Computed values

LAK gives LuFe2O4 (lutetium iron oxide) (R-3m, rhombohedral) a spin moment of Fe of 3.63 μB. In the lab, Fe2SiO4 (Pnma) shows an ordered moment of 4 μB (for Fe, 4.2 K, Fe II site). DFT-LDA predicts that Fe2SiO4 (Pnma) has a spin moment of Fe of 3.23 μB. In experiments on BiFeO3 (R3c), the ordered moment is 3.75 μB (R3c, for Fe). PBE0 predicts that rhombohedral BiFeO3 (R3c) has a spin moment of Fe of 3.93 μB. Measurements on Fe4N (Pm-3m) find an ordered moment of 2.98 μB (γ' antiperovskite, for Fe, corner site Fe I). HSE predicts that γ′-Fe4N (Pm-3m, cubic) has a spin moment of Fe of 3.24 μB. r²SCAN with its own U and V predicts that Fe2BP3O12 (P63/m) (on the r2SCAN+U structure) has a spin moment of Fe of 4.06 μB. When FeB (Pnma) is measured, the ordered moment is 1.1 μB (for Fe, 4 K, magnetisation). GGA-PBEsol gives beta-FeB a spin moment of Fe of 1.13 μB. Experimentally, Cs2NaFeCl6 (Fm-3m) has an ordered moment of 3.4 μB (for Fe, 1.5 K, neutron powder diffraction). vdW-DF-cx gives double perovskite Cs2NaFeCl6 a spin moment of Fe of 3.84 μB. r²SCANh predicts that kieserite-type FeSO4·H2O has a spin moment of Fe of 3.46 μB. Experiment gives Fe3Si (Fm-3m) an ordered moment of 2.23 μB (DO3, for Fe, D site, 8 nearest Fe neighbours, neutron diffraction). OFR2 predicts that gupeiite (Fe3Si) has a spin moment of Fe of 2.53 μB. As measured, FeNi3 (Pm-3m) has an ordered moment of 2.97 μB (Cu3Au type, for Fe, ordered, neutron diffraction) and an ordered moment of 0.62 μB (Cu3Au type, for Ni, ordered state). revPBE+D3 predicts that L12 FeNi3 (Pm-3m, cubic) has a spin moment of Fe of 2.88 μB and a spin moment of Ni of 0.69 μB. vdW-DF3-opt2 predicts that pyrite FeS2 (Pa-3, cubic) has a spin moment of Fe of 0.00 μB. When Fe2GeO4 (Fd-3m) is measured, the ordered moment is 4.05 μB (for Fe, 1.8 K, neutron powder diffraction). r²SCAN gives Fe2GeO4 (Fd-3m) a spin moment of Fe of 3.49 μB. GGA-PBEsol predicts that inverse Heusler Fe2CoSi (F-43m) has a spin moment of Fe of 2.59 μB and a spin moment of Co of 1.04 μB. When FePS3 (C2/m) is measured, the ordered moment is 4.52 μB (monoclinic layered, single crystal, for Fe, 2 K, single-crystal neutron diffraction). MS2 predicts that FePS3 (C2/m) has a spin moment of Fe of 0.00 μB. Measurements on FeSO4 (orthorhombic, Cmcm) find an ordered moment of 4.1 μB (for Fe, 4.2 K). vdW-DF-cx predicts that beta-FeSO4 has a spin moment of Fe of 3.30 μB. When FeCr2S4 (Fd-3m) is measured, the ordered moment is 3.69 μB (for Fe, 4 K, neutron powder diffraction) and the ordered moment is 2.64 μB (cubic spinel, for Cr, 4 K, neutron powder diffraction). HSEsol predicts that spinel FeCr2S4 (Fd-3m) has a spin moment of Fe of 3.40 μB and a spin moment of Cr of 2.76 μB. In experiments on CuFeO2 (R-3m), the ordered moment is 4.4 μB (delafosite, for Fe). PBE+D3 gives delafossite CuFeO2 (R-3m) a spin moment of Fe of 3.55 μB. HSE06+D3 gives La4FeSb2Se10 (Pbcm, orthorhombic) (remark: D3 may have made this false) a spin moment of Fe of 3.39 μB. Experimentally, FeV2O4 (Fd-3m) has an ordered moment of 0.85 μB (spinel, for V). optB86b-vdW predicts that spinel FeV2O4 has a spin moment of Fe of 3.08 μB and a spin moment of V of 1.47 μB. Experimentally, Fe2P (P-62m) has an ordered moment of 0.92 μB (single crystal, for Fe, 77 K, polarized neutron diffraction at liquid-nitrogen temperature). revPBE predicts that hexagonal Fe2P has a spin moment of Fe of 2.25 μB. PBE+D3 gives almandine (Fe3Al2Si3O12) (remark: D3 may have made this false) a spin moment of Fe of 3.46 μB. When FeBr2 (P-3m1) is measured, the ordered moment is 4.2 μB (for Fe, 4.2 K). rVV10 gives FeBr2 (iron bromide) (P-3m1, trigonal) a spin moment of Fe of 3.46 μB. Experiment gives LuFeO3 (P63cm) an ordered moment of 2.84 μB (for Fe, 6 K, neutron diffraction). optB86b-vdW gives orthorhombic LuFeO3 a spin moment of Fe of 3.50 μB. Experimentally, NdFeO3 (Pnma) has an ordered moment of 4.57 μB (for Fe, 43 K). r²SCAN+U predicts that NdFeO3 perovskite (remark: 4f moments left out) has a spin moment of Fe of 3.93 μB. vdW-DF3-opt2 gives clinopyroxene CaFeSi2O6 a spin moment of Fe of 3.39 μB. vdW-DF3-opt2 predicts that cementite (Fe3C) (Pnma) has a spin moment of Fe of 1.79 μB. In the lab, SmFeO3 (Pnma) shows an ordered moment of 3.692 μB (single crystal, for Fe, single-crystal neutron diffraction at 300 K). B3LYP gives orthoferrite SmFeO3 (remark: 4f moments left out) a spin moment of Fe of 3.92 μB. In the lab, SrFe2As2 (I4/mmm) shows an ordered moment of 1.01 μB (for Fe, in the slightly orthorhombic phase below 205 K, at 1.5 K, by neutron diffraction, on a powder). r²SCAN+rVV10 gives SrFe2As2 (strontium iron arsenide) (I4/mmm, tetragonal) a spin moment of Fe of 2.83 μB. BEEF-vdW predicts that the Fe-Mn-Ga compound Fe2MnGa (Fm-3m, cubic) has a spin moment of Fe of 2.10 μB and a spin moment of Mn of 2.50 μB. r²SCAN+rVV10 gives chalcopyrite AgFeSe2 a spin moment of Fe of 3.43 μB. HSE06+D3 gives M-type hexaferrite SrFe12O19 (remark: D3 may have made this false) a spin moment of Fe of 3.99 μB and a spin moment of O of 0.39 μB. PBE0 predicts that Fe2(SeO3)3 (P63/m, hexagonal) has a spin moment of Fe of 3.99 μB.